DFT results

1. lanthanum palladium oxide (La<sub>2</sub>PdO<sub>4</sub>) (Cmce, #64), treated as non-magnetic: r²SCAN volume per atom 15.1 Å^3/atom [measured: La2PdO4 (I4/mmm): volume 14.82 Å³/atom (diffraction)]
2. calcium zirconium sulfide (CaZr<sub>3</sub>S<sub>6</sub>) (C2/m, #12): r2SCAN+rVV10 calculated density 3.71 g/cm³, ΔE vs. competing phases 6 meV atom⁻¹, cohesive energy per atom 5.84 eV per atom, density of states at the Fermi level 0.38 per eV per atom
3. PdSi4O9N2 (P-1), (001) surface: r2SCAN+rVV10 surface energy 0.48 J m⁻²
4. As<sub>2</sub>TeO<sub>8</sub> (C2/m, #12), temperature: 300: r2SCAN+rVV10 lattice thermal conductivity along the c axis at 300 K (BTE, r2SCAN) 10.12 W/m·K
5. YScO<sub>2</sub>Se (P3m1, #156): r²SCAN magnetic moment 0.00 μB/atom
6. Ir<sub>2</sub>PtInSn<sub>2</sub> intermetallic (Amm2, #38): r²SCAN G 75 GPa, E-modulus 196 GPa
7. potassium chromium telluride (KCr<sub>3</sub>Te<sub>3</sub>) (P6<sub>3</sub>/m, #176): r²SCAN calculated minimum direct energy gap 0.69 eV
8. Ba<sub>3</sub>Be<sub>4</sub>Si<sub>4</sub>B<sub>4</sub>O<sub>21</sub> (Pmn2<sub>1</sub>, #31): G0W0 with spin-orbit coupling calculated VBM–CBM gap 9.50 eV